Simulation summary

Formula & Symmetry & observed & Functional & Remark & Calculated band gap [eV] \\
\hline
BaAg2F4 & #88 & - & evGW0 & - & 4.82 \\
Mg2C & Fm-3m & - & DD-r²SCANH & - & 1.71 \\
Ca3(BO3)2 & #167 & - & r²SCANh & - & 6.56 \\
AgCd2AlS4 & I-42m & - & HSE06 & - & 2.46 \\
Bi16Te3 & #166 & - & r²SCAN+rVV10 & - & 0.00 \\
Ag2GeTe2Se & #36 & - & r²SCAN+rVV10 & - & 0.18 \\
MoO3-II & - & MoO3 (orthorhombic alpha-MoO3, Pnma): band gap 3.2 eV & HSE06 & - & 3.30 \\
NaY(SeO3)2 & Pna21 & - & r2SCAN & - & 4.71 \\
RbMg(CO3)F & #189 & - & HSE06 & - & 6.78 \\
Pr12Ni6Sb & #204 & - & r2SCAN & 4f levels left out & 0.00 \\
ordered PbTe0.5Se0.5 & #166 & PbTe0.5Se0.5 (alloy, Fm-3m): band gap 0.3 eV (300 K, optical gap) & HSE06 & - & 0.94 \\
Zr3O2 & #167 & - & r2SCAN & - & 0.00 \\
Ca2B6O11 & #14 & - & HSE06 & - & 7.52 \\
Sc3Si5 & #189 & - & r2SCAN & - & 0.00 \\
ordered Mg0.75Hg0.25Te & #215 & - & an optimally tuned hybrid with spin-orbit coupling & - & 2.15 \\
Ti3Mn2In & #123 & - & r2SCAN & - & 0.00 \\